Computed values

Calculations on a MgNi2Cu3(0001) slab in R-3m (12.5 Å thick film) with PBEsol yield a calculated band gap of 0.00 eV.
With HISS, we obtain for a scandium digermanide(001) slab in Cmcm (5.7 Å thick film) a calculated band gap of 0.00 eV. Experiment gives bulk ScGe2 (Cmcm) a band gap of 0 eV (a metal, no gap).
Calculations on Al3BAs2P2 in Cm with DSH yield a calculated band gap of 1.80 eV.
Calculations on a two-dimensional (2D) nanosheet of SbS2 in C2/m (1 layer thick) with GW (G0W0@r²SCAN) yield a calculated band gap of 2.81 eV.
With HSE06, we obtain for Cu3Ag3Sn2 in Pmm2 a calculated band gap of 0.00 eV.
Calculations on a BaMgAsH(101) slab in P4/nmm (11.9 Å thick film) with LDA yield a calculated band gap of 1.27 eV.
Calculations on a Zn3In(110) slab in Cmcm (9.7 Å thick film) with HSE12 yield a calculated band gap of 0.00 eV.
Calculations on a Pd2ZnIn2(100) slab in P4/mbm (6.9 Å thick film) with HSE06 yield a calculated band gap of 0.00 eV.
With HSE06, we obtain for TiGa in I4_1/amd a calculated band gap of 0.00 eV.
Calculations on a SrRhSn(100) slab in P4/nmm (13.4 Å thick film) with HSEsol yield a calculated band gap of 0.00 eV.
Calculations on SrMg5Te2Se4 in C2 with M11 yield a calculated band gap of 7.06 eV.
Calculations on the (100) surface of TaCoNi2 in I-4m2 (5.4 Å film) with PBEsol yield a calculated band gap of 0.00 eV.
Calculations on the (001) surface of Pb2SSe in P4/nmm (12.3 Å film) with PBEsol yield a calculated band gap of 0.80 eV. In the lab, bulk PbS0.5Se0.5 (alloy, Fm-3m) shows a band gap of 0.33 eV (300 K).
With v2-sregTM, we obtain for the (110) surface of Mg2ScPd in F-43m (4.7 Å film) a calculated band gap of 0.00 eV.
Calculations on InAl2PSb2 in P3m1 with HISS yield a calculated band gap of 0.62 eV.
With HSEsol, we obtain for a NiAu4Ag(101) slab in P4/mmm (11.1 Å thick film) a calculated band gap of 0.00 eV.
With OFR2, we obtain for a (0001)-oriented film of Sc2Ni6Si (approximately 11 Å thick, indexed in the unit cell of the ordered structure) a calculated band gap of 0.00 eV.
With HSE06, we obtain for an AuCu2NiSn2(100) slab in C2/m (13.0 Å thick film) a calculated band gap of 0.00 eV.
Calculations on BaMnFeP2 in I-4m2 with HSE06 yield a calculated band gap of 0.00 eV.
Calculations on a KLiO(110) slab in Cmce (12.8 Å thick film) with HSE06 yield a calculated band gap of 2.57 eV.
Calculations on a (0001)-oriented film of Fe2Co3 (≈8-Å-thick layer, film plane {111} in the underlying cubic frame, outermost Co exchanged for Ni) with WC yield a calculated band gap of 0.00 eV.
With LDA, we obtain for NpRh3 in R-3m a calculated band gap of 0.00 eV. In the lab, NpRh3 (Pm-3m) shows a band gap of 0 eV (a metal, no gap).
With HISS, we obtain for Pd2P in Cmc2_1 a calculated band gap of 0.00 eV.
Calculations on an YGa3Al2(11-20) slab in P-3m1 (11.3 Å thick film) with WC yield a calculated band gap of 0.00 eV.